Calculated properties

tetragonal Cr2Si(101) surface (I4/mcm) was studied in r2SCAN, where its surface energy equals 1.59 J/m².

Within r2SCAN, orthorhombic Sc2NiSi6 (Cmmm) is found to have a density of 3.77 g/cm³, an energy above competing phases of 73 meV/atom, a cohesive energy of 5.00 eV/atom and a states at Fermi level of 0.26 per eV per atom.

Within r2SCAN+rVV10, monoclinic HgPdO2 (C2/m) is found to have a shear modulus of 23 GPa and a Young's modulus of 64 GPa.

IrPO4 (Cmcm) was studied in r2SCAN+rVV10, where its bulk modulus equals 150 GPa.

Within LDA, Pd3Pb2S2 (R-3m) (compare: structure) is found to have a volume in LDA of 19.50 Å³ per atom and a formation energy in LDA of -0.457 eV per atom.

Within r2SCAN+rVV10, rhombohedral HgTiNbAsS2 (R3m) is found to have a net moment of 0.00 μB per atom.

monoclinic scandium orthovanadate (ScVO4) (C2/m) was studied in r2SCAN+rVV10, where its calculated band gap equals 2.54 eV. As measured, ScVO4 (I41/amd) has an optical gap of 3.49 eV (77 K, lowest band of the luminescence excitation spectrum).

tetragonal V3Ni4 (I4/mmm) was studied in r2SCAN, where its bulk modulus equals 225 GPa.

Within r2SCAN+rVV10, the (121) face of orthorhombic carbon (C) (Immm) is found to have a surface energy of 0.11 J/m². As measured, C (graphite, P63/mmc) has a mean surface energy of 0.11 J/m² (powder).

Within r2SCAN+U, triclinic Fe8MoO3(PO4)(P2O7)3 (P1) is found to have a bulk modulus of 106 GPa.

Within PBEsol, the (103) face of tetragonal dimagnesium titanate (Mg2TiO4) (P4_122) (remark: may be polar) is found to have a surface energy of 1.44 J/m².

tetragonal Be8PbGe7P16(112) surface (P-4) was studied in r2SCAN, where its surface energy equals 1.10 J/m².

Within r2SCAN, orthorhombic BeAl2SiO6 (Pmna) is found to have a shear modulus of 148 GPa and a Young's modulus of 363 GPa.

rhombohedral potassium chromite (KCrO2) (R-3m) was studied in r2SCAN+U, where its net moment equals 0.00 μB per atom.

Within r2SCAN, tetragonal FePt4Cd (P4/mmm) (elements: metals) is found to have an energy of the cheapest swap of two unlike atoms of 0.12 eV.

A neutral Hf vacancy in Hf2Al (P63/mmc) (Hf-rich) was studied in r2SCAN, where its defect formation energy equals 2.27 eV.

Within G0W0@r2SCAN, before the exciton, InAs3O9 (R-3m) is found to have a calculated band gap by G0W0, before the exciton of 4.81 eV.

Within r2SCAN, monoclinic Zn7Ge(SH)12F4 (C2) is found to have a density of 2.58 g/cm³, an energy above competing phases of 63 meV/atom and a cohesive energy of 3.02 eV/atom.

Within r2SCAN, rhombohedral LaCo7Hg2 (R3m) is found to have a density of 10.32 g/cm³, an energy above competing phases of 324 meV/atom, a cohesive energy of 3.62 eV/atom and a states at Fermi level of 0.56 per eV per atom.

orthorhombic GdMgAlO4 (Pmc2_1) was studied in r2SCAN, where its energy of formation equals -3.27 eV per atom.

Within r2SCAN+U, tetragonal chromium orthoniobate (CrNbO4) (I4_1md) is found to have a net moment of 0.00 μB per atom.

Heusler Ni2MnSn (Fm-3m) was studied in r2SCAN, where its net moment equals 1.11 μB per atom. Experimentally, it has a saturation moment per atom of 1.012 μB (saturation magnetisation).

Within HSE06, monoclinic Ca3AlN3 (P2_1/c) is found to have a calculated least direct gap of 3.84 eV.

The (101) surface of Ba2SiS3F2 (Pnma) was studied in r2SCAN+rVV10, where its surface energy equals 0.60 J/m².

tetragonal VNi (P4/mmm) was studied in r2SCAN, where its volume equals 11.6 Å³ per atom.

Within r2SCAN, tetragonal NiPd3(104) surface (P4/nmm) is found to have a surface energy of 1.62 J/m².

Ba2Zn(BO3)2 (R-3m) was studied in r2SCAN, where its binding energy of a hydrogen-like donor equals 57.0 meV, its orbital radius of a hydrogen-like donor equals 9.8 Å and its static permittivity that screens a point charge equals 13.1.

Within r2SCAN+rVV10, cubic Ba2PtHfO6 (Fm-3m) is found to have a volume of 13.6 Å³ per atom.

Within r2SCAN+rVV10, orthorhombic Ra2Ba2O(O2)3 (Pmma) is found to have a volume of 18.6 Å³ per atom.

rhombohedral Au3Ti8N6 (R-3m) was studied in r2SCAN, where its net moment equals 0.00 μB per atom.

tetragonal MgPd3S4 (I4/mmm) was studied in r2SCAN, where its shear modulus equals 42 GPa and its Young's modulus equals 111 GPa.

Within band alignment (HSE06, as a correction to r2SCAN+rVV10), monoclinic AlWO4(20-1) surface (C2/m) (against: TiO2) is found to have a barrier for electrons from rutile TiO2 by HSE06 at the most stable face of -0.52 eV, a barrier for holes from rutile TiO2 by HSE06 of -0.52 eV and a limiting barrier from rutile TiO2 by HSE06 of -0.52 eV.